(010)-oriented GaAlS2Se surface in #8, 7.5 Å film by DFT (PBEsol) => calculated smallest direct gap 1.975 eV
Y3PbC in #221 by SCAN => density of states within about 0.4 eV of the Fermi level 0.442 states/eV per atom
Hf4FeSi in P4/mcc, (101) surface, 6.1 Å film by PET-OMat-S (machine-learned potential) => surface energy 1.81 J/m2
TaNiTe2 in #53, sheet, 1 layer by r2SCAN+D3(BJ) => calculated band gap 0.00 eV
(110)-oriented MgHN surface in #40, 5.3 Å film by HISS => calculated band gap 3.50 eV
MgCd3SeTe3 in P3m1, (11-20) surface, 11.3 Å film by DFT-LDA => calculated smallest direct gap 1.495 eV
rock-salt InSe in Fm-3m, Sr substituting for In, 1 in 16 by r2SCAN+SOC (remark: doubtful: it includes the strain energy of another functional's geometry) => substitution energy -2.98 eV
(010)-oriented TaRu6Ga5 surface in #65, 6.4 Å film by DFT (PBEsol) => surface energy 2.05 J/m2
ScTeS in #63 by DFT (PBEsol) => density of states within about 0.4 eV of the Fermi level 0.317 states/eV per atom
InGa5Sb6 in #146, neutral point defect V_Sb (site 2 of 4), 24-atom cell by DFT (PBEsol) => calculated gap between filled and empty levels 0.000 eV
(10-11)-oriented Mg4YCu2 surface in #166, 12.2 Å film by hybrid DFT (HSE06) (remark: doubtful: it includes the strain energy of another functional's geometry) => surface energy 0.98 J/m2
V8AlGe2 in C2/m by MACE-MPA-0 (machine-learned potential) (remark: without LO-TO splitting) => highest zone-center phonon frequency 327 cm-1
(111)-oriented Sc6In2N surface in #225, 5.1 Å film by r2SCAN+SOC (remark: doubtful: it includes the strain energy of another functional's geometry) => surface energy 1.31 J/m2
(001)-oriented MnAlSi surface in #129, 11.4 Å film by DFT (r2SCAN) (remark: doubtful) => surface energy 1.67 J/m2
Sc4Ru3Co in #139 by HSE03 => calculated band gap 0.00 eV
BaNb2O6 in C2/m, neutral Cu interstitial, 27-atom cell by hybrid DFT (HSE06) => calculated widest gap near the Fermi level 2.445 eV, calculated gap between filled and empty levels 0.664 eV, net spin moment of the cell 1 μB, largest spin moment on one atom 0.572 μB; vs lab value: undoped BaNb2O6 (C2221): band gap = 3.77 eV (powder, diffuse reflectance)
Cs2ZnSi in #63, point defect Cd_Zn, 1 in 8 by hybrid DFT (HSE06) => calculated widest gap near the Fermi level 0.975 eV, calculated gap between filled and empty levels 0.975 eV
(001)-oriented SrLa2SnO6 surface in #14, 12.0 Å film by hybrid DFT (HSE06) => calculated smallest direct gap 3.414 eV
FrNaTe in #129 by hybrid DFT (HSE06) => volume 41.9 Å³/atom
GeBrAt in #156, neutral point defect V_At, 27-atom cell, from the pure elements by rVV10 => formation energy 2.38 eV
MgPt2Si2 in #12 by r2SCAN+SOC => density of states within about 0.2 eV of the Fermi level 0.267 states/eV per atom
(100)-oriented EuGa2Al2 surface in #139, 6.3 Å film by DFT (PBEsol) => largest spin moment on one atom 6.867 μB
Sr2AuCu in #11 by OFR2 => density of states within about 0.2 eV of the Fermi level 0.560 states/eV per atom
MgPdF4 in #65 by MS0 => density of states within about 0.2 eV of the Fermi level 0.793 states/eV per atom